1. B2O3 (P21): r2SCAN+rVV10 formation enthalpy -2.53 eV per atom [measured: B2O3 (phase not stated): formation enthalpy -1273 kJ/mol (298 K)]
2. ordered MoI0.5Br0.5Cl2 (Amm2, no. 38): r2SCAN+U+rVV10 largest atomic magnetic moment 2.11 Bohr magnetons, saturation magnetic polarisation Js 0.00 T, ferromagnetic stabilization energy relative to the lowest competing magnetic order -131.2 meV per magnetic atom
3. NaLi3SrP2 (R3m, no. 160): r2SCAN formation enthalpy -0.87 eV per atom
4. Dy2CoCrO6 (P2_1/c, no. 14): r2SCAN density 8.37 g/cm3
5. LiGaS2 (Pna2_1, no. 33): PBE net magnetization 0.00 μB/atom
6. CsBePO4 (Pnma): r2SCAN0 volume 14.0 Å³ per atom [measured: volume 14.15 Å³/atom (diffraction)]
7. Cs2FeF5 (P4/mmm): r2SCAN+U net magnetization 0.00 μB/atom
8. ThCrH8 (Amm2, no. 38): r2SCAN ferromagnetic stabilization energy relative to the lowest competing magnetic order 11.5 meV per magnetic atom
9. K2WO4 (C2/m): r2SCAN density 4.24 g/cm3, E_hull (compound itself excluded from the hull) -105 meV per atom, crystal binding energy relative to isolated atoms 5.38 eV per atom [measured: density 4.208 g/cm³ (monoclinic)]
10. Ba3Cu5O10 (P-1): r2SCAN formation enthalpy -1.54 eV per atom
11. Cr2(BO3)F3 (P2/c): r2SCAN+U net magnetization 0.33 μB/atom
12. ZnSnF6 (R-3, no. 148), compare: mixture: BEEF-vdW against the same mixture formation energy from competing phases (BEEF-vdW) -74 meV per atom
13. K35F39 (P2/m, no. 10): HSE06 calculated Eg (direct) 3.24 eV
14. MnRhTe (F-43m, no. 216): r2SCAN volume 19.3 Å³ per atom
15. MgNiF5 (P-1, no. 2): r2SCAN+U density 3.11 g/cm3, E_hull (compound itself excluded from the hull) 64 meV per atom
16. NaMgVO4 (Pc): r2SCAN calculated Eg (direct) 4.25 eV
17. YAu5 (F-43m, no. 216): r2SCAN modulus of rigidity (G) 28 GPa, modulus of elasticity 79 GPa
18. Rb2Hg3Te4 (Ibam, no. 72): r2SCAN density 6.24 g/cm3, E_hull (compound itself excluded from the hull) 13 meV per atom, crystal binding energy relative to isolated atoms 1.94 eV per atom
19. Lu2Be4O (P-6m2, no. 187): r2SCAN net magnetization 0.00 μB/atom
20. EuB4O7 (C2, no. 5): r2SCAN density 5.02 g/cm3, E_hull (compound itself excluded from the hull) 10 meV per atom, crystal binding energy relative to isolated atoms 6.68 eV per atom
21. CoMoO(PO4) (Imma): r2SCAN+U transport spin polarization for the optimal current direction 0.0 %, max. AM spin splitting 0.00 eV, mean altermagnetic spin-splitting energy ⟨ΔE⟩ 0.000 eV, energy of the lowest non-altermagnetic order relative to the lowest altermagnetic order -1.4 meV per magnetic atom
22. Na3Ga2Sn2Bi (Cmcm): r2SCAN+rVV10 net magnetization 0.00 μB/atom
23. Mg4Ni6SiP (R-3m): r2SCAN volume 12.8 Å³ per atom
24. Li2ZnIn2S5 (P-1, no. 2): LDA calculated Eg (direct) 0.68 eV
25. Gd4Mg3Au9 (Pm-3m, no. 221): PBE bulk elastic modulus 82 GPa
26. Mn3TiO6 (R3, no. 146), transition: Curie: r2SCAN+U fit to orders Weiss temperature θ from a fit to spin-configuration energies -37 K
27. NiCuSi (P6_3/mmc, no. 194): r2SCAN volume 11.2 Å³ per atom
28. CaTcAsH (P4/nmm, no. 129): r2SCAN (remark: the magnetic order is undecided) net magnetization 0.17 μB/atom
29. La2CrOI6 (P21/m): r2SCAN+U volume 49.4 Å³ per atom
30. Mn7Pd9 (I4/mmm): r2SCAN formation enthalpy -0.52 eV per atom
31. Na2NiMn4Cl13 (P-1, no. 2): r2SCAN+U density 2.76 g/cm3, E_hull (compound itself excluded from the hull) 13 meV per atom
32. Pd2PtCu (Imma, no. 74): r2SCAN volume 14.2 Å³ per atom